Simulation summary

| crystal | space group | system | method | remark | result | experiment |
|---|---|---|---|---|---|---|
| lutetium scandium titanium oxide LuScTi₂O₇ | No. 12 | - | r2SCAN | - | density 4.712 g/cm³; mean distance to the nearest neighbour 1.888 Å; lattice constant a 11.22 Å; lattice constant b 9.074 Å; lattice constant c 6.493 Å; β of the conventional cell 114.3 ° | - |
| cinnabar-type CdTe | No. 152 | biaxially strained by -1.5% in the (101̄0) plane | PBE | doubtful: the gap is so narrow that the bands may be crossed or inverted | calculated band gap 0.04 eV | unstrained CdTe (zinc blende, F-43m): band gap = 1.47 eV (298 K) |
| In2S3 | R-3m | +2% uniaxial strain along [1-100] | HSE06@PBE | - | calculated smallest direct gap 1.704 eV | unstrained In2S3 (β, I41/amd): smallest direct gap = 2.0 eV (300 K, optical) |
| TiLuSeO₆ | No. 149 | - | PBE | doubtful: the average over energy may be far from the value at the Fermi level itself, and can even change the other way | density of states within about 0.2 eV of the Fermi level 0.499 states/eV per atom | - |
| TiPBr | P-6m2 | - | vdW-DF2 | without LO-TO splitting | top optical phonon 396 cm⁻¹ | - |
| ordered Si₀.₂₅Ge₀.₇₅O₂ | No. 5 | uniaxial strain ε = -1% along [010] | r2SCAN | - | hole mass (harmonic mean over directions) 2.677 m_e; energy relative to the unstrained cell 0.283 meV/atom; uniaxial stress, positive in tension -0.380 GPa | - |
| BiSbTe₃ | - | two-dimensional (2D) nanosheet, +3% in-plane biaxial strain | PBEsol | - | electron affinity 4.84 eV | - |
| AgBP₂S₆ | - | two-dimensional (2D) nanosheet | PBE0@PBE | - | calculated smallest direct gap 3.035 eV | - |
| ordered Sc₀.₈₇₅In₀.₁₂₅N | No. 10 | biaxially strained by +3% in the (001) plane | PET-OMat-S+D3(BJ) (machine-learned potential) | - | energy relative to the unstrained cell 27.75 meV/atom; mean in-plane stress, positive in tension 12.40 GPa | - |
| cubic perovskite TiEuO₃ | - | - | r²SCAN+rVV10 | - | calculated band gap 0.00 eV | - |
| PtAl₂ intermetallic | No. 139 | (001) biaxial strain, ε∥ = -3%, ε⊥ = 0 | PET-OMat-S (machine-learned potential) | - | energy relative to the unstrained cell 29.35 meV/atom; mean in-plane stress, positive in tension -11.03 GPa | - |
| potassium copper selenide K₅CuSe₃ | No. 189 | - | PBEsol | - | volume 34.7 Å³ per atom | - |
| ordered NiZnSb₀.₅As₀.₅ | No. 99 | [001] axis strained by -1.5%, remaining dimensions unchanged | PBEsol | - | mean distance to the nearest neighbour 2.512 Å; shortest distance from As to its first shell of neighbours 2.525 Å; longest distance from As to its first shell of neighbours 2.598 Å | - |
| NaBiO2 | P4mm | - | PBE+D3(BJ) | - | lowest optical phonon at the zone centre (negative if imaginary) 164.2 cm⁻¹ | - |
| ordered AlAs₀.₅Sb₀.₅ | No. 8 | - | PET-OMat-S (machine-learned potential) | - | lowest optical phonon at the zone centre (negative if imaginary) 45.01 cm⁻¹ | - |
| nickel lead antimonide Ni₆PbSb | No. 123 | - | PBE | - | energy of formation 0.01 eV per atom | - |
| PtAuIn₄ intermetallic | No. 166 | - | SevenNet-l3i5 (machine-learned potential) | without LO-TO splitting | top optical phonon 126 cm⁻¹ | - |
| ordered Ba₀.₅Sr₀.₅Hf₀.₅Zr₀.₅O₃ | No. 129 | - | PBEsol | - | density 6.890 g/cm³; mean distance to the nearest neighbour 2.240 Å; lattice constant a 5.861 Å; lattice constant c 8.289 Å | - |
| VSeTe | No. 187 | - | PBE+D3(BJ) | - | volume 21.3 Å³ per atom | - |
| yttrium indium nitride YInN₂ | No. 8 | - | PBEsol | doubtful | hole mass (harmonic mean over directions) 0.779 m_e | - |
| double perovskite TaScBa₂O₆ | - | P4/mmm ordering, 100% unlike pairs | PBEsol | - | density 7.189 g/cm³; mean distance to the nearest neighbour 2.187 Å; lattice constant a 8.199 Å | TaScBa2O6 (Fm-3m): a = 8.231 Å (X-ray powder diffraction) |
| GaZnPS | No. 160 | biaxially strained by -0.5% in the (0001) plane | WC | - | energy relative to the unstrained cell 0.546 meV/atom; mean in-plane stress, positive in tension -0.882 GPa | - |
| HfSnS4 | - | sheet | optB88-vdW | - | mean in-plane Young's modulus of the sheet 64.40 N/m | - |
| silver zinc indium selenide AgZn₂InSe₄ | No. 121 | at p = 0.5 GPa | PBE | - | mean electron mass 0.05 electron masses | - |
| hafnium cobalt nickel silicide Hf₂CoNi₃Si₄ | No. 21 | - | PBEsol | - | density of states within about 0.2 eV of the Fermi level 0.548 states/eV per atom; spin polarisation near the Fermi level 4.06 %; largest spin moment on one atom 0.492 μB | - |
| gallium phosphide GaP | - | - | HSEsol | - | calculated band gap 2.18 eV | band gap = 2.26 eV (cubic, 300 K) |
| lanthanum lead niobium oxide LaPb₂NbO₆ | No. 38 | - | LDA | - | calculated smallest direct gap 2.671 eV | - |
| PbSrNb2O6 | I-42m | - | PBE | - | energy of formation -2.40 eV per atom | - |
| AlGaNSb | No. 156 | - | PBE | - | volume 18.1 Å³ per atom | - |
| calcium gallium aluminum arsenide CaGaAl₂As | No. 156 | - | PET-OMAD-S (machine-learned potential) | - | energy of formation -0.41 eV per atom | - |
| sodium iron tin oxide NaFeSn₂O₆ | No. 15 | ferromagnetic order | HSE06 | - | calculated band gap 3.40 eV | - |
| Ba2CaIrO6 | Fm-3m | - | r2SCAN | not the ground state | net moment 0.00 μB per atom | - |